Simulation summary

gold chloride Au2Cl3 in R-3c by PBE+D3(BJ) → electronic DOS in a window of about ±0.2 eV centered on the Fermi energy 0.860 states/eV per atom
indium gallium nitride In2GaN3 in Cc by r2SCAN meta-GGA (remark: doubtful: it includes the strain energy of another functional's geometry) → ΔH_f -0.24 eV atom⁻¹
L12 Cu3Pd by PET-OMat-S (machine-learned potential) (remark: without LO-TO splitting) → maximum zone-center phonon frequency (no LO-TO splitting) 233 cm⁻¹
inverse perovskite PbBa3O, (001) in-plane biaxial strain of -0.8% by DFT (PBEsol) → volume 31.8 Å3/atom; vs experiment: unstrained PbBa3O (Pm-3m): volume = 32.54 Å³/atom (diffraction)